Simulation summary

At the r²SCAN level, CdSc2O (space group R3m, #160) (constrained to the MgSc2O lattice) shows a calculated band-gap energy of 0.00 eV.
At the AM05 level, actinium oxide (space group P-3m1, #164) (under 12 GPa) shows a calculated band-gap energy of 3.86 eV.
According to HISS+SOC, BaCuZn2 (space group R-3m, #166) has a calculated band-gap energy of 0.00 eV.
At the HSE06 level, Y3InO (space group Pm-3m, #221) (remark: doubtful: it includes the strain energy of another functional's geometry) shows a ΔHf of -1.54 eV per atom.
According to HSE06, Li2SnGeSe4 (space group Cm) has a mass per unit volume of 4.327 g/cm^3, a ⟨dNN⟩ of 2.470 Å, a unit cell dimension a of 8.670 Å, a lattice parameter b of 9.635 Å, a lattice constant c of 6.261 Å and a conventional unit cell angle β of 130.1 degrees.
According to LDA, B1 hafnium nitride has a volume of 11.0 Å³/atom. Experimentally, it has a volume of 11.53 Å³/atom (diffraction).
According to optB88-vdW, AlLaCu (space group P4/nmm) has a calculated band-gap energy of 0.00 eV.
According to HSE06+D3(BJ), NbTaS3Te (space group P3m1, #156) has a near-Fermi-level density of states (DOS, window half-width ≈ 0.2 eV) of 0.713 states/eV per atom, a C11 of 147.6 GPa, a C12 of 93.59 GPa, a C13 of 13.25 GPa, a C33 of 87.42 GPa and a C44 of -86.91 GPa.
According to HSE06, NiAlSn (space group F-43m, #216) (remark: without LO-TO splitting) has a highest Γ-point phonon frequency of 246 1/cm.
According to r2SCAN+rVV10, Tl3In2Cl2Br3 (space group Cm, #8) (remark: doubtful) has a conduction-band effective mass of 0.30 m_0.
According to LDA, MgCdO2 (space group I-42d, #122) (under 12 GPa) has an orientationally averaged electronic relative permittivity εr,∞ of 4.490, a mean long-wavelength refractive index of 2.119 and a signed birefringence (nε − nω) of 0.043.
According to r²SCAN, CdHf3N4 (space group Pm-3m, #221) has a bulk modulus of 258 GPa.